Q: What does HSE06 hybrid DFT give for tetragonal Hf₂Rh₂SiTe (P4̄m2, No. 115)?
A: The calculated electronic band gap is 1.28 eV.

Q: What does r2SCAN meta-GGA give for tetragonal CaGdMg₂Au₄ (P4/mmm, No. 123)?
A: The bulk modulus K is 75 GPa.

Q: What does r2SCAN meta-GGA give for tetragonal MgP₂O₆ (I4̄2m, No. 121)?
A: The D_calc is 1.72 g/cm3, the energy relative to competing phases is 60 meV/atom and the E_coh per atom is 5.37 eV per atom.
When MgP2O6 (amorphous) is measured, the density is 2.43 g/cm³ (melt-quenched glass).

Task: estimate the DFT (PBE) result for orthorhombic RbB₃O₅ (Fdd2, No. 43).
Answer: magnetization M 0.00 μ_B/atom

Q: What does r2SCAN meta-GGA give for monoclinic B₂O₃ (C2, No. 5)?
A: The V/N is 16.7 A^3/atom.
Experimentally, B2O3 (P3121) has a volume of 9.05 Å³/atom (diffraction).

Q: What does r2SCAN meta-GGA give for Cu2AuSn (Pmmn)?
A: The formation energy per atom is 0.01 eV per atom.

Task: estimate the r2SCAN meta-GGA result for trigonal Zr₃Ru₄SnTe₂ (P3m1, No. 156).
Answer: V/N 19.2 A^3/atom

Task: estimate the r2SCAN meta-GGA result for tetragonal MnAuAl (I4mm, No. 107).
Answer: V/N 15.5 A^3/atom

Q: What does r2SCAN meta-GGA give for sphene (CaTiSiO₅) (C2/c, No. 15)?
A: The V/N is 11.5 A^3/atom.
Experimentally, it has a volume of 11.49 Å³/atom (diffraction).

Task: estimate the a fit to the RPA's screening (on r²SCAN's bands) result for monoclinic GaAlGe₂Te₂ (P2₁/m, No. 11).
Answer: inverse screening length 1.14 Å⁻¹

Task: estimate the r2SCAN meta-GGA result for trigonal ScIr₃Al₂ (P3̄m1, No. 164).
Answer: D_calc 12.99 g/cm3, energy relative to competing phases 10 meV/atom, E_coh per atom 6.50 eV per atom and DOS at EF 0.12 per eV per atom

Task: estimate the r²SCAN+U+rVV10 result for tetragonal Cs₂MnBrCl₄ (P4/mmm, No. 123).
Answer: calculated Eg^dir 1.07 eV